DFT results

[SevenNet-l3i5 (machine-learned potential)] P-Ti3AlC, uniaxially strained by +1.5% along [110]: volume = 14.7 A^3/atom
[MACE-MPA-0 (machine-learned potential)] Sr2CuO2F2 (I4/mmm): volume = 14.9 A^3/atom
[r2SCAN meta-GGA] Cd3Hg2S4Te (Imm2), at 4 GPa: calculated bandgap = 0.42 eV
[PET-OMat-S+D3(BJ) (machine-learned potential)] Mg2Cd3S3Te2 (R3m): volume = 27.8 A^3/atom
[HSE06+D3(BJ)] Ga4TeSeS2 (Cm), +2% biaxial strain parallel to (100): lowest zone-centre optic mode frequency (negative when imaginary) = 60.43 cm^-1
[PBE0] LiAgSr2As2 (P-4m2) (remark: doubtful: it includes the strain energy of another functional's geometry): ΔH_mix relative to LiSrAs (P4/nmm) and AgSrAs (P4/nmm) = -13.92 meV per atom
[LDA+SOC] Y2AuPd (Fm-3m), lattice parameters set to Y2RhPd values: density of states within about 0.2 eV of the Fermi energy = 0.713 states/eV per atom, average Fermi velocity = 4.863 10⁵ m/s
[r2SCAN meta-GGA] BaY3 (P4/mmm): density = 4.356 g/cm^3, avg. NN distance rNN = 3.601 Å, lattice constant a = 3.721 Å, cell length c = 11.12 Å, mean Y-site bond distance (CN = 12) = 3.737 Å
[HISS] Ti2Hg (I4/mmm): density of states within about 0.2 eV of the Fermi energy = 0.392 states/eV per atom, average Fermi velocity = 3.578 10⁵ m/s
[r2SCAN meta-GGA] Sr2AuN (R-3m): density = 6.591 g/cm^3, avg. NN distance rNN = 2.781 Å, lattice constant a = 3.885 Å, cell length c = 22.33 Å, mean Sr-site bond distance (CN = 3) = 2.621 Å
[DFT-LDA] SiBiTe3 (P-31m): volume = 31.9 A^3/atom
[DFT (PBEsol)] MgCdZn2TeSe3 (Cm): lowest zone-centre optic mode frequency (negative when imaginary) = 52.35 cm^-1
[r2SCAN+rVV10] NiIn2 (Fm-3m): density of states within about 0.2 eV of the Fermi energy = 0.423 states/eV per atom, average Fermi velocity = 10.16 10⁵ m/s
[DFT (PBEsol)] Gd3RhZn2 (P4/mmm): magnetization M = 3.62 μB per atom
[r2SCAN meta-GGA] MgCa2F6 (P-31m) (remark: doubtful: two programs disagree under PBEsol): linear birefringence (e-ray index minus o-ray index) = -0.040
[TASK] LuInNb2O8 (Cm): me* = 1.49 mₑ
[HSE06 hybrid DFT] zinc-blende BN, uniaxially strained by +1% along [001]: calculated smallest direct gap = 10.43 eV [observed: BN (hexagonal (layered), P63/mmc): smallest direct gap 6.42 eV (film, 300 K, photocurrent excitation spectroscopy)]
[MACE-MPA-0 (machine-learned potential)] LaIrCuZn (R3m): isotropic shear modulus μ (Hill approximation) = 28.23 GPa, VRH Young's modulus = 75.23 GPa, second-order elastic constant C11 = 119.0 GPa, second-order elastic constant C12 = 54.39 GPa, second-order elastic constant C13 = 49.79 GPa, second-order elastic constant C33 = 128.0 GPa
[HSE06+D3] LuSbCl6 (C2): volume = 30.6 A^3/atom
[r2SCAN meta-GGA] Ca2ZnSi (Amm2): bulk resistivity at room temperature = 34.4 μΩ·cm
[r2SCAN+rVV10+SOC] PdB (Cmcm): density of states within about 0.2 eV of the Fermi energy = 0.335 states/eV per atom, average Fermi velocity = 5.795 10⁵ m/s
[SCAN] PtSb2 (Fm-3m) (remark: doubtful): average Fermi velocity = 6.813 10⁵ m/s
[DFT-LDA] KLi2As (R-3m): formation energy = -0.67 eV per atom
[r2SCAN meta-GGA] Ta2NbN3 (P-62c): volume = 11.4 A^3/atom
[MACE-MPA-0 (machine-learned potential)] PtCu2In (P4/mmm): compression modulus = 137 GPa
[r2SCAN+SOC] SrPtCu (P-6m2): volume = 22.5 A^3/atom
[r2SCAN meta-GGA] In2Ga3AsBi4 (Imm2) (remark: without LO-TO splitting): ω_max(Γ) = 206 cm^-1
[N12] Al3As2Bi (Imm2) (remark: without LO-TO splitting): ω_max(Γ) = 355 cm^-1
[SCAN+rVV10] Bi2O2Se (I4/mmm), +1.5% biaxial strain parallel to (110): volume = 18.8 A^3/atom [observed: unstrained Bi2O2Se (I4/mmm): volume 18.49 Å³/atom (diffraction)]
[r2SCAN+rVV10] Ni8Sn (I4/mmm): calculated bandgap = 0.00 eV
[HSE06 hybrid DFT] LiTiZnGa (Pmmm): compression modulus = 84 GPa
[PET-MAD-S 1.6 (machine-learned potential)] AgGa2AsTe2 (I-4m2): lowest zone-centre optic mode frequency (negative when imaginary) = 37.17 cm^-1, isotropic average of the lattice thermal conductivity tensor at 300 K = 3.152 W/m·K, lattice thermal conductivity κ⊥ (normal to c) at 300 K = 3.751 W/m·K, mean phonon thermal conductivity κph at 300 K, excluding phonon-isotope scattering = 3.188 W/m·K